DFT results

Compound & Space group & Case & measured & Method & Result \\
\hline
Al8AsP3Sb4 & R3m & uniaxially strained by +3% along [11-20], zero transverse strain & - & PBEsol & energy relative to the unstrained cell 7.583 meV/atom; uniaxial stress, positive in tension 3.209 GPa \\
liberite (Li2BeSiO4) & - & uniaxial strain ε = +2.25% along [010] & unstrained Li2BeSiO4 (Pc): volume 8.88 Å³/atom (diffraction) & PBEsol & volume 9.0 Å³ per atom \\
rutile SnO2 & P42/mnm & +1.2% biaxial strain in the (110) plane & unstrained SnO2 (P42/mnm): a = 4.737, c = 3.186 Å (powder, Guinier X-ray diffraction); unstrained SnO2 (tetragonal, P42/mnm): density 7 g/cm³ & PBEsol & lattice constant a 4.787 Å; lattice constant c 3.251 Å; density 6.720 g/cm³; mean distance to the nearest neighbour 2.075 Å; shortest distance from Sn to its first shell of neighbours 2.062 Å; longest distance from Sn to its first shell of neighbours 2.093 Å \\
LiScBi2O7 & C2 & - & - & SevenNet-0 (machine-learned potential) & shear modulus (Hill average) 28.60 GPa; Young's modulus (Hill average) 76.01 GPa; Poisson's ratio (Hill average) 0.329; longitudinal speed of sound in a polycrystal 4.237 km/s; transverse speed of sound in a polycrystal 2.141 km/s; elastic Debye temperature 296.0 K \\
C & R-3m & (0001)-plane biaxial strain: +1.6% & - & rev-vdW-DF2 & strain normal to the (0001) plane 0.368 % \\
HgCrO2 & Pnma & - & - & r2SCAN & net magnetic moment 0.00 μB per atom \\
FeCoB & Cm & uniaxial strain ε = -1.6% along [010] & - & PBEsol & volume 8.5 Å³ per atom \\
Fe7Co & Im-3m & - & - & r2SCAN & volume 11.6 Å³ per atom \\
MgNi5O8 & F-43m & - & - & PBE+U & volume 10.2 Å³ per atom \\
NiFeSeTe & Pmm2 & - & - & rev-vdW-DF2 & calculated band gap 0.00 eV \\
V2Se5 & I4/mmm & - & - & PBE & formation energy -0.20 eV per atom \\
CuCrC2O6 & R-3 & - & - & PBE+U & formation energy -1.71 eV per atom \\